r2SCAN+U run on NiCo3GeO8 in R3m finished: maximum on-site magnetic moment = 1.22 μB, Fermi-level spin polarization magnitude = 100 %
GGA-PBE run on Fe2TiSb in Fm-3m finished: maximum on-site magnetic moment = 1.10 μB, Js = 0.00 T, Fermi-level spin polarization magnitude = 0.0 %, FM stabilisation energy against the most favourable competing order = -35 meV per magnetic atom
r²SCAN run on Mn3FeSb4 in Cmce finished: maximum on-site magnetic moment = 3.81 μB, Js = 0.95 T, Fermi-level spin polarization magnitude = 3 %, FM stabilisation energy against the most favourable competing order = 71 meV per magnetic atom
r²SCAN run on Mn2As2O7 in C2/m finished: maximum on-site magnetic moment = 4.19 μB, Js = 0.00 T, FM stabilisation energy against the most favourable competing order = -12 meV per magnetic atom
r2SCAN+U run on Cs4Mn3F12 in P2/m (remark: the magnetic order is undecided) finished: maximum on-site magnetic moment = 4.24 μB, Js = 0.10 T, FM stabilisation energy against the most favourable competing order = -18 meV per magnetic atom
r2SCAN+U+rVV10 run on CoI2 in Pna21 finished: maximum on-site magnetic moment = 2.57 μB, Js = 0.00 T, FM stabilisation energy against the most favourable competing order = -32 meV per magnetic atom
r²SCAN run on CsMn2F6 in Fd-3m finished: maximum on-site magnetic moment = 3.81 μB, Js = 0.71 T, Fermi-level spin polarization magnitude = 100 %, FM stabilisation energy against the most favourable competing order = 32 meV per magnetic atom
r2SCAN+rVV10 run on EuPo in Fm-3m finished: maximum on-site magnetic moment = 6.92 μB, Js = 1.10 T, Fermi-level spin polarization magnitude = 100 %, FM stabilisation energy against the most favourable competing order = 4 meV per magnetic atom
r²SCAN run on Mn2PdPt in I4/mmm finished: maximum on-site magnetic moment = 4.08 μB, Js = 0.00 T, Fermi-level spin polarization magnitude = 0.0 %, FM stabilisation energy against the most favourable competing order = -163 meV per magnetic atom; vs lab value: Mn2PdPt (alloy, P4/mmm): ordered moment 4.09 μB (for Mn, 296 K, neutron powder diffraction)
r²SCAN run on Mn2TaAl in Fm-3m finished: maximum on-site magnetic moment = 2.95 μB, Js = 0.92 T, Fermi-level spin polarization magnitude = 9 %, FM stabilisation energy against the most favourable competing order = 70 meV per magnetic atom
GGA-PBE run on EuGd2S4 in I-42d finished: maximum on-site magnetic moment = 6.83 μB, Js = 0.53 T, FM stabilisation energy against the most favourable competing order = -30 meV per magnetic atom
r2SCAN+rVV10 run on Heusler Co2NbGa finished: maximum on-site magnetic moment = 1.17 μB, Js = 0.45 T, Fermi-level spin polarization magnitude = 100 %, FM stabilisation energy against the most favourable competing order = 125 meV per magnetic atom; vs lab value: saturation moment per atom 0.347 μB (at 4.2 or 5 K)
r²SCAN run on Lu2UO5 in Cm finished: maximum on-site magnetic moment = 1.60 μB, Js = 0.21 T, FM stabilisation energy against the most favourable competing order = 6 meV per magnetic atom
r²SCAN run on Mn4FeAl8 in Immm finished: maximum on-site magnetic moment = 2.93 μB, Js = 0.00 T, Fermi-level spin polarization magnitude = 0.0 %, FM stabilisation energy against the most favourable competing order = -72 meV per magnetic atom
r²SCAN run on wolframite-type FeVO4 in P2/c finished: maximum on-site magnetic moment = 3.74 μB, Js = 0.00 T, FM stabilisation energy against the most favourable competing order = -49 meV per magnetic atom; vs lab value: FeVO4 (P-1): ordered moment 4.51 μB (for Fe, the largest of three sites, along the ellipse's major axis, at 2 K, by neutron diffraction)
r2SCAN+U run on CuMn2F6 in P2 finished: maximum on-site magnetic moment = 4.22 μB, Js = 0.42 T, FM stabilisation energy against the most favourable competing order = -53 meV per magnetic atom
r²SCAN run on CaCoAsH in P4/nmm finished: maximum on-site magnetic moment = 0.94 μB, Js = 0.00 T, Fermi-level spin polarization magnitude = 0.0 %, FM stabilisation energy against the most favourable competing order = -4 meV per magnetic atom
r²SCAN run on CuMn2Ge2O6(OH)4 in P21/c finished: maximum on-site magnetic moment = 3.23 μB, Js = 0.00 T, FM stabilisation energy against the most favourable competing order = -11.6 meV per magnetic atom
r²SCAN run on Ac2NiVO6 in C2/m (remark: the magnetic order is undecided) finished: maximum on-site magnetic moment = 1.62 μB, Js = 0.28 T, FM stabilisation energy against the most favourable competing order = 1 meV per magnetic atom
GGA-PBE run on MnFeB2 in P21/m finished: maximum on-site magnetic moment = 1.63 μB, Js = 1.14 T, Fermi-level spin polarization magnitude = 63 %, FM stabilisation energy against the most favourable competing order = 54 meV per magnetic atom; vs lab value: MnFeB2 (alloy, Pnma): saturation moment per atom 0.6816 μB (magnetometry)
r²SCAN run on K5Cu4O7(O2) in P1 (remark: the magnetic order is undecided) finished: maximum on-site magnetic moment = 0.42 μB, Js = 0.04 T, Fermi-level spin polarization magnitude = 98 %, FM stabilisation energy against the most favourable competing order = 0.0 meV per magnetic atom
r2SCAN+U run on Li2SrCrO4 in I-42m finished: maximum on-site magnetic moment = 1.54 μB, Js = 0.00 T, FM stabilisation energy against the most favourable competing order = -2 meV per magnetic atom
GGA-PBE run on CeGaSb2 in C2221 finished: maximum on-site magnetic moment = 0.72 μB, Js = 0.08 T, Fermi-level spin polarization magnitude = 87 %, FM stabilisation energy against the most favourable competing order = 0.0 meV per magnetic atom
r2SCAN+U run on MgMo2O4 in Fd-3m finished: maximum on-site magnetic moment = 1.75 μB, Js = 0.00 T